## 1T-TiTe2 in P-3m1, sheet, 3L
optB86b-vdW results
work function: 5.07 eV
experiment: TiTe2 (1T-CdI2 type, P-3m1): work function = 5.5 eV ((001) face, very-low-energy electron diffraction)

## AuCuSnBi in P3m1, neutral gold vacancy (VAu), calculated in a cell of 36 atoms
AM05 results
density of states within about 0.4 eV of the Fermi level: 0.403 states/eV per atom